Simulation summary

crystal	space group	case	method	remark	result	observed
Ga2Mn	P4/mmm	-	r²SCAN	-	maximum on-site magnetic moment 3.45 Bohr magnetons; Js 0.00 T; magnitude of the spin polarisation P at the Fermi energy 0.00 %; energy of the lowest non-ferromagnetic order relative to the ferromagnetic state -6 meV per magnetic atom	-
In2GeSe	I-42d	-	Boltzmann equation in r²SCAN	-	off-diagonal fraction κOD/κL at 300 K (BTE, r2SCAN) 1.88 %; ratio of κL in the most conductive direction to that in the least conductive at 300 K (Boltzmann transport, r²SCAN) 1.03; lowest principal lattice thermal conductivity at 300 K from the phonon Boltzmann equation with r2SCAN force constants 5.99 W m⁻¹ K⁻¹; ⟨Γ/ω⟩ (phonon BTE, r2SCAN, 300 K) 1.45 %; r2SCAN direction-averaged lattice thermal conductivity κL at 300 K 6.11 W m⁻¹ K⁻¹	-
CdTl2GeTe4 (110) surface	I-42m	-	r²SCAN	-	surface energy per unit area 0.2 J/m²	-
Ga4GeSb2Se	I-42m	temperature: 600, carriers: electrons, doping: 19	r²SCAN	-	AMSET n-type PF_best/PF_worst at 600 K and the optimal doping for the best axis 1.1; deformation potential constant E1 for electrons 5.3 eV; optical dielectric constant (AMSET input) 14.8; AMSET input static dielectric constant ε0 17.7; effective PO phonon energy ħω_PO 24 meV	-
rock-salt YN	Fm-3m	-	r²SCAN	-	atomic volume 15 Å^3/atom	volume 14.50 Å³/atom (diffraction)
TiCuNaS3	Pnma	-	r²SCAN+rVV10	-	κ-weighted median phonon MFP (r2SCAN, BTE, 300 K) 17.1 nm; Γ_4ph/Γ_total of heat-carrying phonons at 300 K (r2SCAN, BTE) 15.0 %	-
rhombohedral bismuth iron oxide	R3c	-	HSE06, on the structure from r²SCAN, of the electrons alone, at long wavelengths	-	Δn 0.135; index of refraction (n) 2.512	size of the birefringence 0.34 (at 550 nm, optically negative, 297 K, retardation measured on an oblique cut); BiFeO3 (R3c): refractive index 3.22 (at 600 nm, 298 K, polycrystalline film, graded-index model, spectroscopic ellipsometry)
ordered InAs0.5P0.5	P-4m2	-	HSE	-	lattice thermal conductivity along the most conductive direction at 300 K from the Boltzmann transport equation with HSE06 49.05 W m⁻¹ K⁻¹	-
Bi2Pd3S2	I213	-	the Boltzmann equation for a metal (r²SCAN, scaled by Ziman's formula, with PBEsol's spin-orbit correction)	-	phonon-limited resistivity at 77 K from the Ziman formula (r2SCAN, including any spin-orbit correction) 14.15 μΩ·cm	-
RuTaO4	C2/m	-	r²SCAN	the magnetic order is undecided	maximum on-site magnetic moment 0.60 Bohr magnetons; Js 0.00 T; magnitude of the spin polarisation P at the Fermi energy 0.00 %; energy of the lowest non-ferromagnetic order relative to the ferromagnetic state -2 meV per magnetic atom	-
Rh3Mn (111) surface	Pm-3m	-	r²SCAN	-	E_vac − EF 4.8 eV	-
Rb2W2O7	P21/c	-	r²SCAN	-	r2SCAN-BTE κl ∥ a at 300 K 3.81 W m⁻¹ K⁻¹; r2SCAN lattice thermal conductivity κL in the b direction at 300 K from the phonon Boltzmann equation 0.67 W m⁻¹ K⁻¹; phonon thermal conductivity along the c axis at 300 K from r2SCAN Boltzmann transport calculations 2.43 W m⁻¹ K⁻¹; κ-weighted median phonon MFP (r2SCAN, BTE, 300 K) 4.1 nm; κL (avg., isotopically pure, 300 K, r2SCAN-BTE) 2.31 W m⁻¹ K⁻¹; Γ_4ph/Γ_total of heat-carrying phonons at 300 K (r2SCAN, BTE) 12.1 %	-
CaGe3Se4	R3m	-	r²SCAN+rVV10	-	atomic volume 24 Å^3/atom	-
monoclinic Lu2O3	C2/m	-	HSE	-	calculated energy gap 5.7 eV	Lu2O3 (cubic, Ia-3): band gap 5.8 eV
SnZnPr	Pnma	-	r²SCAN	-	atomic volume 25 Å^3/atom	-
SrLi2SiTe4	I-42m	-	r²SCAN+rVV10	-	r2SCAN-BTE κl ∥ a at 300 K 1.57 W m⁻¹ K⁻¹; r2SCAN lattice thermal conductivity κL in the b direction at 300 K from the phonon Boltzmann equation 1.57 W m⁻¹ K⁻¹; phonon thermal conductivity along the c axis at 300 K from r2SCAN Boltzmann transport calculations 1.27 W m⁻¹ K⁻¹; κ-weighted median phonon MFP (r2SCAN, BTE, 300 K) 16.5 nm; κL (avg., isotopically pure, 300 K, r2SCAN-BTE) 1.50 W m⁻¹ K⁻¹; Γ_4ph/Γ_total of heat-carrying phonons at 300 K (r2SCAN, BTE) 11.4 %	-